Calculated properties

tetragonal B1 Hg2 (P4₂/mnm)
functional: PET-MAD-S 1.6 (machine-learned potential)
remark: without LO-TO splitting
highest optical phonon frequency at Γ: 502 cm⁻¹

tetragonal ordered CsCl₀.₅Br₀.₅ (P4/mmm)
functional: DFT (LDA)
formation energy from the elements: -2.2 eV atom⁻¹

tetragonal Fe2 Pd3 Pt3 (P4mm)
functional: DFT-PBEsol
N(E) within ~0.2 eV of EF: 0.913 states/eV per atom
spin polarization around the Fermi energy: -35.12 %
max. atomic spin moment ms: 3.372 μ_B

monoclinic As1 Nb1 P1 (Cm)
functional: DFT-PBE
remark: doubtful: the average over energy may be far from the value at the Fermi level itself, and can even change the other way
N(E) within ~0.4 eV of EF: 0.150 states/eV per atom

NbCrAlC (P63mc)
functional: MACE-MPA-0 (machine-learned potential)
elastic constant C44: 113.4 GPa
Poisson's ratio νH in the Hill approximation: 0.270
longitudinal wave velocity of the polycrystalline aggregate: 7.237 km s⁻¹
transverse sound velocity vt of the polycrystalline aggregate: 4.061 km s⁻¹
Debye temperature (elastic): 572.3 K

Sn7ZnO8 (Cm), -2% uniaxial strain along [100]
functional: rev-vdW-DF2
remark: doubtful
hole eff. mass (directional harmonic avg.): 2.468 m₀

ZrSnS4, sheet
functional: DFT-PBE
VBM depth below vacuum: 6.6 eV

wurtzite indium monoantimonide
functional: DFT-PBE
remark: without LO-TO splitting
highest optical phonon frequency at Γ: 167 cm⁻¹
experimental value: InSb (F-43m): highest zone-centre phonon = 179.5 cm⁻¹ (300 K, THz-TDS and far-FTIR reflectivity)

tetragonal ordered Mn₃Sn₀.₅Ge₀.₅ (P4/mmm)
functional: revPBE
remark: not the ground state
N(E) within ~0.2 eV of EF: 1.054 states/eV per atom
spin polarization around the Fermi energy: -2.48 %
max. atomic spin moment ms: 2.115 μ_B

monoclinic Bi2 Cl8 S2 Zn3 (C2/m), (001) biaxial strain, ε∥ = -1.5%, ε⊥ = 0
functional: PBE+D3(BJ)
⟨dNN⟩: 2.539 Å
smallest first-neighbour distance of bismuth: 2.664 Å
longest Bi–neighbour distance in the first coordination sphere: 3.030 Å

monoclinic ordered Hg₀.₁₂₅Zn₀.₈₇₅Te (Pm), +1.5% (010) biaxial strain
functional: PBE0@PBE
calculated bandgap energy: 2.2 eV

cubic trimolybdenum silicide (Mo₃Si) (Fm3̄m)
functional: DFT-PBE
ρ: 8.796 g/cm3
⟨dNN⟩: 2.686 Å
unit cell dimension a: 6.202 Å
mean distance between the molybdenum site and the 8 closest atoms: 2.686 Å
experimental value: Mo3Si (A15, Pm-3n): density = 8.97 g/cm³ (from lattice constants, X-ray)

rock-salt holmium monobismuthide
functional: SevenNet-0 (machine-learned potential)
mean atomic volume: 32 Å^3/atom
experimental value: volume = 30.20 Å³/atom (diffraction)

tetragonal Cr1 Fe1 Hg1 Zn1 (P4mm), at 8 GPa
functional: LAK
remark: not the ground state
N(E) within ~0.2 eV of EF: 0.422 states/eV per atom
avg. Fermi velocity vF: 4.289 10⁵ m/s
spin polarization around the Fermi energy: -14.93 %
max. atomic spin moment ms: 3.357 μ_B

ScIn3N4 (P3m1), +1.6% biaxial strain in the (0001) plane
functional: DFT-HSE06
calculated direct gap Eg,dir: 1.560 eV

S4 Sn1 Ti1, two-dimensional crystal, ε_biax = +4.8% in plane
functional: DFT-PBEsol
CBM depth below vacuum: 6.3 eV